Calculations on ZnGeCSe (space group I2_12_12_1, orthorhombic) (at p = 10 GPa) with PET-OMat-S+D3(BJ) (machine-learned potential) yield a volume per atom of 15.4 Å³/atom.
Calculations on cristobalite-type BAsO4 (space group I-4) with rSCAN yield a volume per atom of 11.4 Å³/atom. Experimentally, it has a volume of 11.26 Å³/atom (diffraction).